First-principles data

formula & symmetry & case & method & remark & result & measured \\
\hline
Pb3Sn2O7 & #63 & - & mBJ & - & hole eff. mass (directional harmonic avg.) 2.598 m_0 & - \\
Mo5Ge3 & #140 & +0.8% (001) biaxial strain & PBE & - & unit-cell parameter a 9.971 Å; unit-cell parameter c 4.964 Å; density 9.390 g cm⁻³; average distance from each atom to its closest neighbor 2.581 Å; shortest Ge–neighbor distance in the first coordination shell 2.482 Å; largest Ge–ligand distance in the first coordination shell 2.828 Å & unstrained Mo5Ge3 (I4/mcm): a = 9.845, c = 4.965 Å (single crystal, single-crystal diffraction) \\
HfZrN & Pm & +1.5% biaxial strain in the (001) plane & r2SCAN & - & largest Hf–ligand distance in the first coordination shell 2.263 Å; out-of-plane strain normal to (001) -2.767 % & - \\
Cd2ZnF6 & #71 & - & PBE & doubtful & hole eff. mass (directional harmonic avg.) 3.176 m_0 & - \\
CaSrHf2O6 & #25 & - & r2SCAN & - & me* 0.64 m_0 & - \\
InGaSeTe2 & #160 & - & rVV10 & - & density of states within about 0.2 eV of the Fermi energy 0.443 states/eV per atom & - \\
TaFe6Si6 & #65 & - & PBE & doubtful & magnetic moment per atom 0.00 μB per atom & - \\
Mn4Co4CN & #123 & - & BLYP & - & density of states at the Fermi energy 0.959 states/eV per atom; spin polarization near the Fermi level -45.44 %; largest atomic spin magnetic moment 2.219 μ_B & - \\